Calculated properties

Ga5Al3N8 (P3m1)
functional: PBE
mean atomic volume: 11.3 Å³/atom

ZrTiSe4 (P2/m), +0.75% biaxial strain in the (100) plane
functional: PBE+D3(BJ)
mean atomic volume: 22.6 Å³/atom
observed: unstrained ZrTiSe4 (P2/m): volume = 23.13 Å³/atom (diffraction)

HfWO5 (Pmn21)
functional: r2SCAN
theoretical smallest valence-to-conduction band gap at the same k-point: 1.210 eV

InS (C2/m, no. 12), at the lattice parameters of InSe
functional: SevenNet-0+D3(BJ) (machine-learned potential)
lowest zone-center optical phonon frequency (negative if imaginary): 58.47 cm^-1

Sn5C3 (P-43m)
functional: MACE-MPA-0 (machine-learned potential)
remark: without LO-TO splitting
ω_max(Γ): 503 cm^-1

AuNi7 (Fm-3m, no. 225), applied [110]–[001] shear of +4.5%
functional: PBEsol
density of states N(E) averaged over approximately EF ± 0.2 eV: 1.665 states/eV per atom
spin polarization around the Fermi energy: -80.20 %
maximum local spin moment: 0.703 μB
elastic strain energy: 9.110 meV per atom
tangential stress: 5.808 GPa

Br6Cs5Rb (P2/m, no. 10)
functional: PBE
remark: doubtful
mh* (harmonic average over directions): 1.416 m₀

BrGe2P, free-standing 2D crystal, +2.4% in-plane biaxial strain
functional: PBE
CBM depth below vacuum: 4.60 eV

ordered W0.25Mo0.75O3, free-standing 2D crystal, +1% in-plane biaxial strain
functional: LDA
mh* (harmonic average over directions): 1.220 m₀

Zr5C2N3 (R-3m)
functional: LAK
mean atomic volume: 12.8 Å³/atom

ordered Sn0.1Si0.4Ge0.5 (I-4m2, no. 119)
functional: r2SCAN
theoretical smallest valence-to-conduction band gap at the same k-point: 0.422 eV

CdPbSe2 (P-6m2, no. 187)
functional: rev-vdW-DF2
density of states N(E) averaged over approximately EF ± 0.2 eV: 0.360 states/eV per atom